* Sn$_{3}$S$_{4}$Te$_{2}$ [P3m1]: rVV10 lowest optical phonon at the zone centre (negative if imaginary) 17.35 cm⁻¹
* SrMgGa2 [Fm-3m]: DFT-LDA lowest optical phonon at the zone centre (negative if imaginary) 90.84 cm⁻¹
* MgCd2Te3 [P3m1]: PBEsol+U theoretical smallest direct gap 0.958 eV
* Zr$_{2}$Ti$_{3}$VO$_{2}$ [Imm2], -3.6% uniaxial strain along [010], other dimensions held: WC density of states within about 0.2 eV of the Fermi level 0.637 states/eV per atom
* PbSnSSe [R3m], +2.4% biaxial strain in the (0001) plane, other dimensions held: DFT (PBEsol) theoretical band gap 0.00 eV
* GaAl$_{2}$BAs$_{4}$ [R3m], on the lattice of GaAl2BP4: r2SCAN meta-GGA theoretical band gap 0.83 eV
* ordered CdS$_{0.2}$Se$_{0.6}$Te$_{0.2}$ [R3m]: r2SCAN meta-GGA theoretical band gap 0.40 eV
* LuHfZr2 [Cmmm], on the lattice of ScHfZr2: r2SCAN meta-GGA density of states within about 0.2 eV of the Fermi level 1.351 states/eV per atom, mean Fermi velocity 3.790 10⁵ m/s, Drude plasma energy (mean over directions) 5.198 eV, resistivity times mean free path, ρλ (mean over directions) 7.986 10⁻¹⁶ Ω m²
* BaSr$_{3}$AsBiO [I4mm]: DFT (PBEsol) bulk modulus 41 GPa
* KCoS$_{2}$ [R3m]: PET-OMat-S (machine-learned potential) formation energy -0.64 eV/atom
* ordered Si$_{0.5}$Ge$_{0.375}$Sn$_{0.125}$ [Pm]: DFT (PBEsol) (remark: without LO-TO splitting) highest zone-center phonon 469 cm-1
* CaAl$_{2}$C$_{2}$ [P$\bar{3}$m1], at 8 GPa: r2SCAN meta-GGA change in volume -5.282 %
* orthorhombic InS [Pnnm]: DFT (PBEsol) lattice constant a 4.353 Å, lattice constant b 10.69 Å, lattice constant c 3.946 Å, density 5.312 g/cm³, mean distance to the nearest neighbour 2.514 Å [experiment: a = 4.451, b = 10.65, c = 3.946 Å (orthorhombic, single crystal, 275 K, single-crystal X-ray diffraction, on the paper's own axes), density = 5.18 g/cm³]
* GaAlIn2NAs3 [Pmm2, No. 25]: HSE06 hybrid DFT formation energy -0.21 eV/atom
* Hf$_{3}$Ge$_{3}$N$_{8}$ [R$\bar{3}$m], +3% biaxial strain in the (11-20) plane: SevenNet-0 (machine-learned potential) volume 12.2 Å³/atom
* B2 ScAg: DFT-LDA volume 18.6 Å³/atom [experiment: volume = 19.86 Å³/atom (diffraction)]
* Bi$_{3}$O$_{4}$I [P4/mmm]: DFT (PBEsol) volume 18.8 Å³/atom
* Sr$_{2}$SnO$_{2}$Se$_{2}$ [C2/m]: DFT (PBEsol) transverse speed of sound in a polycrystal 2.241 km/s, elastic Debye temperature 269.5 K
* RuB [P-6m2]: rev-vdW-DF2 volume 10.2 Å³/atom
* Ta3Rh [Fm-3m]: HSE06 hybrid DFT formation energy -0.28 eV/atom
* ordered GaSb$_{0.2}$As$_{0.8}$ [I$\bar{4}$]: r2SCAN meta-GGA hole mass (harmonic mean over directions) 0.103 m_e
* A15 Nb$_{3}$Pt: PET-OMAD-S (machine-learned potential) bulk modulus 198 GPa
* Mg$_{3}$WN$_{3}$ [Cmcm]: r2SCAN meta-GGA lowest optical phonon at the zone centre (negative if imaginary) 109.3 cm⁻¹
* C$_{2}$MgN$_{2}$S$_{2}$ [P2$_{1}$/c]: rVV10 (remark: without LO-TO splitting) highest zone-center phonon 2101 cm-1